Computed values

1. Sc2Co12P7 (P-6), neutral Sc vacancy (18-fold site), 42-atom cell: PBEsol+DMFT maximum dynamically screened moment of a d shell in the paramagnetic state 0.282 μ_B, largest equal-time local magnetic moment of any d shell 1.423 μ_B
2. NbMn₂ Laves phase(101̄0) slab, 8.2 Å slab: GGA-PBEsol mean nearest-neighbour distance 2.392 Å, film thickness (nucleus to nucleus) 6.641 Å, minimum interatomic distance 2.144 Å
3. Zr4InC2S (P-6m2), neutral C vacancy, 32-atom cell, from the pure elements: GGA-PBEsol formation energy 3.22 eV
4. Fe3Pt4Ni2 (C2/m), (100) surface, 7.8 Å film: GGA-PBEsol surface energy γ 2.39 J/m^2
5. Y₄CuZn₂Ga(112̄0) slab (R3̄m), 7.4 Å slab: HSE06 hybrid DFT D(E) averaged from about 0.2 eV below to about 0.2 eV above EF 0.657 states/eV per atom
6. Pd₂AgCu₉Sn₄ (Pm), Ni_Cu center (site 3 of 9), substituted fraction x = 1/18: r2SCAN meta-GGA unit-cell parameter a 4.722 Å, b 4.392 Å, lattice constant c 11.36 Å, average distance from the dopant site to its 12 nearest neighbors 2.731 Å, atomic volume change ΔΩ/Ω0 -0.571 %
7. Br4Cs3Rb (I4/mmm), potassium-for-rubidium substitution, substitution level 1/5: HSE06 hybrid DFT computed widest gap in the density of states around EF 5.375 eV, computed energy separation between the highest filled and lowest empty states 5.375 eV
8. Ag₈Si₃GeS₁₂ (P1): r2SCAN meta-GGA mass per unit volume 4.496 g/cm^3, mean nearest-neighbour distance 2.273 Å, unit-cell parameter a 6.645 Å, b 6.664 Å, lattice constant c 11.72 Å, mean nearest-neighbour (NN) distance of silicon for a coordination number of 4 2.138 Å
9. Cs₂K₂CdP₂ (R3̄m), K_Cs⁰ center, 49 atoms per supercell: B3PW91 computed widest gap in the density of states around EF 1.790 eV, computed energy separation between the highest filled and lowest empty states 1.790 eV
10. Mg₂AsN₃ (Cmc2₁), S_N center (next to 1 As), substituted fraction x = 1/24: r2SCAN+rVV10 net spin magnetic moment per cell 1 μ_B, maximum site-projected spin moment 0.210 μ_B
11. PdCuSn (I4/mmm): GGA-PBEsol bulk modulus B0 133 GPa
12. Sr3LaPd4 (P4/mmm): r2SCAN meta-GGA D(E) averaged from about 0.4 eV below to about 0.4 eV above EF 0.353 states/eV per atom
13. ordered In₀.₅Al₀.₅Se(001) slab (C2/c), 9.8 Å slab: DFT-LDA EA 3.93 eV
14. SrCa₂Ir(001) slab (Cmcm), 18.4 Å slab: mBEEF electron work function 2.85 eV
15. Hf₅S₈ (R3̄m): vdW-DF-C09 D(E) averaged from about 0.4 eV below to about 0.4 eV above EF 0.320 states/eV per atom
16. U3O8 (Cmcm), Er substituting for U (site 1 of 3), 1 in 12: PBEsol0 (remark: doubtful) computed widest gap in the density of states around EF 2.454 eV [measured: U3O8 (Amm2): band gap 1.89 eV (film, UV-vis spectroscopy)]
17. MgAl2O4 (Cmcm), Se substituting for Al, 1 in 12: SCAN+rVV10 computed energy separation between the highest filled and lowest empty states 1.162 eV
18. Ge₃C₂ (Imm2): r2SCAN meta-GGA ΔEf 0.46 eV/atom
19. Mo4S5SeTe2 (Pm), neutral S vacancy (site 2 of 5), 24-atom cell, from the pure elements: MACE-MPA-0+D3(BJ) (machine-learned potential) formation energy 3.12 eV
20. TiMoC, thin film exposing the (112̄0) face, approx. thickness 8 Å, Hf instead of the outermost Ti: optB88-vdW D(E) averaged from about 0.2 eV below to about 0.2 eV above EF 0.783 states/eV per atom
21. Ti2Pt9In (P4/mmm): GGA-PBEsol volume per atom 15.2 Å^3/atom
22. Ni₄Cu₃Zn (I4/mmm), Al_Zn center, substituted fraction x = 1/4: GGA-PBEsol D(E) averaged from about 0.4 eV below to about 0.4 eV above EF 1.114 states/eV per atom
23. Ag20FeCu11 (I4mm): GGA-PBEsol D(E) averaged from about 0.4 eV below to about 0.4 eV above EF 0.367 states/eV per atom, spin polarisation near the Fermi level -23.15 %, maximum site-projected spin moment 2.832 μ_B
24. CaCu₃O₄ (Cmmm): GGA-PBEsol (remark: doubtful) shear modulus (VRH average) 42.16 GPa, isotropic Young's modulus in the Voigt–Reuss–Hill (VRH) scheme 111.8 GPa, VRH Poisson's ratio 0.326